Computed values

Experimentally, RuZr (Pm-3m) has a volume of 17.16 Å³/atom (diffraction).
Task: estimate the r²SCAN result for B2 RuZr.
Answer: average volume per atom 17.3 Å3/atom

Task: estimate the GGA-PBE result for Fe5Co6Pt2Ni [P4mm].
Answer: density of states within about 0.4 eV of the Fermi energy 0.780 states/eV per atom, degree of spin polarisation around E_F -51.88 % and max. atomic spin moment m_s 2.750 μB

Q: What does r2SCAN+rVV10 give for HfVN2 [P4/mmm] (without spin polarization)?
A: The density of states within about 0.4 eV of the Fermi energy is 0.711 states/eV per atom.

Experimentally, GeO2 (P42/mnm) has an electronic permittivity of 4.4 (along c). Experimentally, GeO2 (hexagonal, P3121) has a size of the birefringence of 0.04. Experimentally, GeO2 (quartz, P3121) has a refractive index of 1.735.
Q: What does GGA-PBEsol give for α-cristobalite GeO2 [P41212]?
A: The lowest Γ-point phonon frequency excluding acoustic modes (imaginary reported as negative) is 71.49 cm^-1, the ⟨ε_∞⟩ is 2.960, the isotropically averaged refractive index n(λ → ∞) is 1.720 and the Δn (n_e − n_o) is -0.008.

Task: estimate the WC result for Hf2W2N5 [C2/m] ((001) plane strained biaxially by +4.5%).
Answer: density of states within about 0.2 eV of the Fermi energy 0.259 states/eV per atom

Q: What does GGA-PBE give for half-Heusler TbNiSb [F-43m]?
A: The net magnetic moment μ is 2.00 Bohr magnetons per atom.

Task: estimate the GGA-PBEsol result for TiTaCo6 [P4/mmm].
Answer: net magnetic moment μ 0.54 Bohr magnetons per atom

Task: estimate the GGA-PBE result for HfNbW2O8 [C2/m].
Answer: calculated band-gap energy 0.00 eV

Experimentally, ZnSe0.5Te0.5 (alloy, F-43m) has a band gap of 2.3 eV.
Q: What does HSE06@PBE give for Zn2SeTe [R3m]?
A: The calculated lowest direct band-gap energy E_dir is 1.234 eV.

Q: What does GGA-PBEsol give for Ti4Al2CN [P-3m1] ((0001) plane strained biaxially by +2.25%)?
A: The calculated band-gap energy is 0.00 eV.

Q: What does r²SCAN give for Sr2TiNbO6 [P4/mmm] (P = 9 GPa)?
A: The average volume per atom is 12.0 Å3/atom.

Task: estimate the PBE0@PBE result for strontium zirconium oxide (SrZrO3) [Cmcm] ((001) plane strained biaxially by -2.25%).
Answer: calculated lowest direct band-gap energy E_dir 6.058 eV

Q: What does r2SCAN+rVV10 give for WPH [P-6m2] (in the WPF lattice)?
A: The density of states within about 0.2 eV of the Fermi energy is 0.573 states/eV per atom.

Q: What does HSE03 give for Al2AsSb [P-4m2]?
A: The calculated lowest direct band-gap energy E_dir is 1.202 eV.

Q: What does GGA-PBEsol give for ScTaSbP [P-6m2]?
A: The average volume per atom is 19.2 Å3/atom.

Q: What does PET-MAD-S 1.6 (machine-learned potential) give for ZnSnN2 [Ima2] (remark: without LO-TO splitting)?
A: The highest Γ-point phonon frequency is 777 cm^-1.

Q: What does GGA-PBEsol give for a sheet of AgF2?
A: The density of states within about 0.4 eV of the Fermi energy is 0.648 states/eV per atom.

Q: What does GGA-PBE give for W7Nb [P-4m2] (+1.6% uniaxial deformation along [100], cell otherwise fixed) (remark: doubtful)?
A: The density of states within about 0.2 eV of the Fermi energy is 0.453 states/eV per atom.

Task: estimate the PET-OMat-S (machine-learned potential) result for In3Al3N4P2 [Cm].
Answer: average volume per atom 15.9 Å3/atom

Task: estimate the GGA-PBEsol result for lanthanum yttriate (LaYO3) [P3m1] (P = 10 GPa).
Answer: volume strain ε_V -6.568 %

Q: What does GGA-PBEsol give for Mg2CoZnO4 [P4mm] (remark: not the ground state)?
A: The enthalpy of formation is -1.89 eV per atom.

Q: What does PBE0@PBE give for Ga2S2Te [I41md]?
A: The calculated band-gap energy is 3.62 eV.

Task: estimate the GGA-PBE result for SiGe [P2/c].
Answer: Si-site bond length averaged over the 6 nearest neighbours 2.610 angstrom

Task: estimate the GGA-PBE result for Ba2MnCoO6 [P4/mmm].
Answer: density of states within about 0.2 eV of the Fermi energy 0.623 states/eV per atom, degree of spin polarisation around E_F 29.28 % and max. atomic spin moment m_s 2.295 μB